Computed values

W2MoS4Se2 (P-3m1) by GFN1-xTB (tight binding) → V/N 17 Å³ per atom
Cu3FeMg2 (R-3m) by PET-OMat-S (machine-learned potential) (remark: not the ground state) → V/N 15 Å³ per atom
ZnRuSr2O6 (I4/m) by DFT-PBEsol → V/N 12 Å³ per atom
ordered In0.8Ga0.2P0.2Sb0.8 (R3m) by DFT-HSE06 → V/N 32 Å³ per atom
MgLa2O4 (Cmce) by SevenNet-0+D3(BJ) (machine-learned potential) → V/N 14 Å³ per atom
Ga2Zn2YCa (P-3m1), +1% biaxial strain parallel to (0001) by DFT-r2SCAN → V/N 21 Å³ per atom
post-perovskite Fe2O3 (Cmcm), -1.2% biaxial strain in the (010) plane by DFT-PBEsol (remark: doubtful) → V/N 8 Å³ per atom [lab value: unstrained Fe2O3 (R-3c): volume 10.06 Å³/atom (diffraction)]
uranium monoantimonide (USb) (Pm-3m) by SevenNet-l3i5 (machine-learned potential) → V/N 26 Å³ per atom [lab value: USb (Fm-3m): volume 29.85 Å³/atom (diffraction)]
YPo (P63/mmc) by r2SCAN+SOC → V/N 32 Å³ per atom [lab value: YPo (Fm-3m): volume 30.53 Å³/atom (diffraction)]
YbFCl (P4/nmm), external pressure of 12 GPa by DFT-PBEsol (remark: doubtful: two programs disagree under PBEsol) → V/N 14 Å³ per atom
SnCdBeO4 (I-4) by DFT-HSE06 → V/N 13 Å³ per atom
D03 triiron aluminide, +1% biaxial strain parallel to (111) by DFT (LDA) → V/N 11 Å³ per atom
ordered Hf0.5Zr0.5Ga (C2), -4.5% biaxial strain parallel to (100) by SevenNet-0 (machine-learned potential) → V/N 18 Å³ per atom
tetragonal yttrium dicarbide, under uniaxial strain of +2% in the [110] direction by DFT (LDA) → V/N 13 Å³ per atom [lab value: unstrained YC2 (I4/mmm): volume 13.95 Å³/atom (diffraction)]
ordered CaSn2Se1.5S1.5 (P2/m) by DFT-r2SCAN → V/N 26 Å³ per atom
FeMn2As (F-43m) by PET-OMat-S (machine-learned potential) → V/N 12 Å³ per atom
NiFeB2 (Amm2) by DFT-PBEsol → V/N 8 Å³ per atom
Sc2GeTe (P63/mmc) by MACE-MPA-0 (machine-learned potential) → V/N 23 Å³ per atom
InCuSeS (P1), P1 configuration, 58% heteroatomic pairs by DFT-r2SCAN → V/N 23 Å³ per atom
Fe4Ti3Si (Im-3m), at 10 GPa by DFT-PBEsol → V/N 11 Å³ per atom
Ni4ZrS4 (I-42m) by AM05 → V/N 16 Å³ per atom
C3H5N9 (P-1), external pressure of 1.5 GPa by r2SCAN+D3(BJ) → V/N 9 Å³ per atom [lab value: C3H5N9 (P-1) at ambient pressure: volume 9.92 Å³/atom (150 K, diffraction)]
AlInBSb3 (Cc) by PET-OMat-S (machine-learned potential) → V/N 28 Å³ per atom
ZnS2C2Se6F6 (R-3), at 8 GPa by r2SCAN+D3(BJ) → V/N 15 Å³ per atom